beta-O4SiSr2, iridium atom occupying a silicon lattice site, 1 in 4 / DD-r2SCANH / calculated widest gap in the density of states around EF: 4.437 eV / calculated energy of the lowest unoccupied state relative to the highest occupied state: 4.437 eV / total spin moment per cell: 3 μB / max. atomic spin moment ms: 1.846 μB
CsF3Sr (space group Pm-3m), potassium atom occupying a strontium lattice site, 1 in 8 / r2SCAN+D3(BJ) / calculated widest gap in the density of states around EF: 7.122 eV / calculated energy of the lowest unoccupied state relative to the highest occupied state: 0.000 eV
ClCsF2 (space group C2/m) / DFT-HSE06 / calculated widest gap in the density of states around EF: 5.668 eV / calculated energy of the lowest unoccupied state relative to the highest occupied state: 5.668 eV
AgAlS2 (space group P3m1) / DD-r2SCANH / calculated widest gap in the density of states around EF: 3.224 eV / calculated energy of the lowest unoccupied state relative to the highest occupied state: 3.224 eV; vs experiment: AgAlS2 (I-42d): band gap = 3.13 eV (single crystal, room-temperature gap)
rock-salt BrK / HSE12 / calculated widest gap in the density of states around EF: 5.931 eV / calculated energy of the lowest unoccupied state relative to the highest occupied state: 5.931 eV; vs experiment: optical gap = 6.7 eV (lowest absorption peak)
MgO6Zn5 (space group Pm), silver atom occupying a zinc lattice site (site 3 of 5), 1 in 10 / DD-RSH-CAM (remark: doubtful: the run may have ended in a false, metastable or unconverged electronic or spin state) / calculated widest gap in the density of states around EF: 1.053 eV / calculated energy of the lowest unoccupied state relative to the highest occupied state: 0.000 eV
Cu2ZnGeS3Te (space group Cm), Mn substituting for Cu, 1 in 8 / DD-RSH-CAM (remark: doubtful: the moment doesn't fit the electron count, so bands are partly filled on this k-mesh) / calculated widest gap in the density of states around EF: 0.869 eV / calculated energy of the lowest unoccupied state relative to the highest occupied state: 0.000 eV / total spin moment per cell: 4.75 μB / max. atomic spin moment ms: 4.515 μB
CdHg2SeTe2 (space group C2), indium atom occupying a mercury lattice site (next to 2 Se and 2 Te), 1 in 10 / DFT-HSE06 / calculated widest gap in the density of states around EF: 0.209 eV / calculated energy of the lowest unoccupied state relative to the highest occupied state: 0.000 eV
Ag6TaNbTe8 (space group P-4m2), Pb substituting for Ag (site 1 of 3), 1 in 12 / DFT-r2SCAN / calculated widest gap in the density of states around EF: 1.001 eV / calculated energy of the lowest unoccupied state relative to the highest occupied state: 0.000 eV
PbSn2ZnS4 (space group Cm) / DFT-HSE06 / calculated widest gap in the density of states around EF: 1.618 eV / calculated energy of the lowest unoccupied state relative to the highest occupied state: 1.618 eV
chalcopyrite-type CuN2P, iridium atom occupying a copper lattice site, 1 in 10 / r2SCAN+rVV10 / calculated widest gap in the density of states around EF: 0.819 eV / calculated energy of the lowest unoccupied state relative to the highest occupied state: 0.657 eV
chalcopyrite AgAlSe2 (space group I-42d), Cr substituting for Ag, 1 in 10 / B1WC (remark: doubtful) / calculated widest gap in the density of states around EF: 0.917 eV; vs experiment: undoped AgAlSe2 (I-42d): band gap = 2.7 eV (powder, diffuse reflectance)
Bi3O7Sb (space group P-1), cadmium atom occupying a bismuth lattice site (6-fold site), 1 in 12 / v2-sregTM / calculated widest gap in the density of states around EF: 2.176 eV / calculated energy of the lowest unoccupied state relative to the highest occupied state: 0.287 eV; vs experiment: undoped Bi3O7Sb (P-1): band gap = 2.71 eV (powder, UV-vis diffuse reflectance)
CaCd2Cs2Te4 (space group C2/m), neutral interstitial cadmium, 36-atom cell / BEEF-vdW / calculated widest gap in the density of states around EF: 1.085 eV / calculated energy of the lowest unoccupied state relative to the highest occupied state: 1.085 eV
LiMoS2 (space group P-1) / DFT-HSE06 / calculated widest gap in the density of states around EF: 1.622 eV / calculated energy of the lowest unoccupied state relative to the highest occupied state: 1.622 eV
Al2N6Sc3Y (space group C2/m), neutral yttrium on the scandium site (site 2 of 2), 36-atom cell / DFT (LDA) / calculated widest gap in the density of states around EF: 0.205 eV / calculated energy of the lowest unoccupied state relative to the highest occupied state: 0.205 eV
Ga2Al3As4Sb (space group Imm2) / DFT-HSE06 / calculated widest gap in the density of states around EF: 1.516 eV / calculated energy of the lowest unoccupied state relative to the highest occupied state: 1.516 eV
AlIn2P3 (space group Pm) / DFT-r2SCAN / calculated widest gap in the density of states around EF: 1.742 eV / calculated energy of the lowest unoccupied state relative to the highest occupied state: 1.742 eV
Cs2NaInH6 (space group Fm-3m) / RS-DDH / calculated widest gap in the density of states around EF: 3.091 eV / calculated energy of the lowest unoccupied state relative to the highest occupied state: 3.091 eV
AlGa2InP4 (space group P3m1), lead atom occupying an indium lattice site, 1 in 4 / DFT-HSE06 / calculated widest gap in the density of states around EF: 0.817 eV / calculated energy of the lowest unoccupied state relative to the highest occupied state: 0.000 eV
Al6N3P2As (space group Pm), Te substituting for As, 1 in 4 / DFT-HSE06 / calculated widest gap in the density of states around EF: 0.227 eV / calculated energy of the lowest unoccupied state relative to the highest occupied state: 0.000 eV
chalcopyrite ZnGeP2 (space group I-42d) / DFT-HSE06 / calculated widest gap in the density of states around EF: 1.900 eV / calculated energy of the lowest unoccupied state relative to the highest occupied state: 1.900 eV; vs experiment: band gap = 2.2 eV (chalcopyrite, 298 K)
ordered AlP0.75As0.25 (space group Pmm2), neutral vacancy on the aluminum sublattice (next to 4 P), 32-atom cell / DD-r2SCANH (remark: doubtful) / calculated widest gap in the density of states around EF: 0.945 eV
Cu4In3AlO8 (space group P-3m1) / TASK / calculated widest gap in the density of states around EF: 1.333 eV / calculated energy of the lowest unoccupied state relative to the highest occupied state: 1.333 eV
Cu2InO4Sc (space group C2/m) / DFT (LDA) / calculated widest gap in the density of states around EF: 1.232 eV / calculated energy of the lowest unoccupied state relative to the highest occupied state: 1.232 eV
Li4O5Se (space group C2/c) / DD-RSH-CAM / calculated widest gap in the density of states around EF: 7.296 eV / calculated energy of the lowest unoccupied state relative to the highest occupied state: 7.296 eV
GaIn2N8Sc5 (space group Cm) / DFT-HSE06 / calculated widest gap in the density of states around EF: 2.352 eV / calculated energy of the lowest unoccupied state relative to the highest occupied state: 2.352 eV
gittinsite (CaO7Si2Zr), germanium atom occupying a silicon lattice site, 1 in 6 / DFT-HSE06 / calculated widest gap in the density of states around EF: 6.619 eV / calculated energy of the lowest unoccupied state relative to the highest occupied state: 6.619 eV
MgO3Si post-perovskite, selenium atom occupying a magnesium lattice site, 8.33% Se / DFT-r2SCAN / calculated widest gap in the density of states around EF: 3.303 eV / calculated energy of the lowest unoccupied state relative to the highest occupied state: 1.619 eV; vs experiment: undoped MgO3Si (enstatite, Pbca): band gap = 8.8 eV (300 K, normal-incidence specular reflectance)
BiNbO4 (space group P-1), Ta substituting for Nb (site 2 of 2), 1 in 4 / DFT-HSE06 / calculated widest gap in the density of states around EF: 3.876 eV / calculated energy of the lowest unoccupied state relative to the highest occupied state: 3.876 eV; vs experiment: undoped BiNbO4 (P-1): band gap = 3.36 eV (powder, diffuse reflectance)
β-AgAlO2 / mBEEF / calculated widest gap in the density of states around EF: 1.410 eV / calculated energy of the lowest unoccupied state relative to the highest occupied state: 1.410 eV; vs experiment: band gap = 2.95 eV (orthorhombic β)
rhombohedral AlLaO3, bismuth atom occupying an aluminum lattice site, 1 in 8 / DFT-HSE06 / calculated widest gap in the density of states around EF: 4.216 eV / calculated energy of the lowest unoccupied state relative to the highest occupied state: 4.216 eV; vs experiment: undoped AlLaO3 (perovskite, R-3c): band gap = 5.6 eV